Calculated properties

[r2SCAN+U+rVV10] CrF5 (space group Pbcm): bulk modulus = 18 GPa
[DFT (PBEsol)] HfFeP (space group Pnma): bulk modulus = 231 GPa
[r2SCAN+rVV10] BiGeTe3 (space group P-31c): bulk modulus = 24 GPa
[r2SCAN meta-GGA] TiNbFe4Sn2 (space group P4/mmm): bulk modulus = 140 GPa
[r2SCAN meta-GGA] TbFe2Ge2 (space group I4/mmm): bulk modulus = 114 GPa
[r2SCAN meta-GGA] BaCo2N2 (space group I4/mcm): bulk modulus = 89 GPa
[r2SCAN meta-GGA] CrS (space group P63/mmc): bulk modulus = 94 GPa
[r2SCAN meta-GGA] LiI (space group P63/mmc): bulk modulus = 21 GPa [measured: LiI (NaCl structure, Fm-3m): bulk modulus 19.16 GPa (298 K, from single-crystal elastic constants)]
[r2SCAN meta-GGA] FeOs4AlB2 (space group P-6m2): bulk modulus = 292 GPa
[r2SCAN meta-GGA] TiVN2 (space group R-3m): bulk modulus = 271 GPa
[r2SCAN meta-GGA] GeTcO4 (space group P21/c): bulk modulus = 239 GPa
[r2SCAN meta-GGA] Zr4BN3 (space group Pm-3m): bulk modulus = 234 GPa
[r2SCAN meta-GGA] Tl2PoTe3 (space group R-3m): bulk modulus = 19 GPa
[r2SCAN+U] HoVO3 (space group Pnma): bulk modulus = 203 GPa
[r2SCAN meta-GGA] Co3Pd4 (space group I4/mmm): bulk modulus = 186 GPa
[r2SCAN+U] Na6Mn2AlO3F7 (space group P3m1): bulk modulus = 67 GPa
[r2SCAN meta-GGA] MnRhAl2 (space group P4/mmm): bulk modulus = 131 GPa
[r2SCAN+U] CuFeO2 (space group Pna21): bulk modulus = 124 GPa [measured: CuFeO2 (R-3m): bulk modulus 148 GPa (powder, high-pressure X-ray diffraction)]
[r2SCAN+U] Fe7(BF4)2F18 (space group P-1): bulk modulus = 25 GPa
[r2SCAN meta-GGA] Sc2TaOs5B2 (space group P4/mbm): bulk modulus = 272 GPa
[DFT (PBEsol)] HoIr3B (space group Pm-3m): bulk modulus = 246 GPa
[r2SCAN+rVV10] TeS2 (space group P21212): bulk modulus = 17 GPa
[r2SCAN meta-GGA] FeZnP2 (space group P63/mmc): bulk modulus = 84 GPa
[r2SCAN+rVV10] InSbSe (space group Pm): bulk modulus = 22 GPa
[r2SCAN meta-GGA] SrOs2O6 (space group R32): bulk modulus = 190 GPa
[r2SCAN+rVV10] HfOSe (space group P213): bulk modulus = 145 GPa
[DFT (PBEsol)] LuSc3C3 (space group R3c): bulk modulus = 117 GPa
[r2SCAN meta-GGA] LiAg2F6 (space group P3): bulk modulus = 46 GPa
[r2SCAN meta-GGA] ordered Sn0.125Ge0.875P2 (space group Pm): bulk modulus = 22 GPa
[r2SCAN meta-GGA] Cu6Ni2Al3GeS12 (space group I-4): bulk modulus = 86 GPa
[r2SCAN meta-GGA] Y2Fe2GaGe2Si (space group P1): bulk modulus = 103 GPa
[r2SCAN meta-GGA] Li3CaAgSeI4 (space group P3m1): bulk modulus = 22 GPa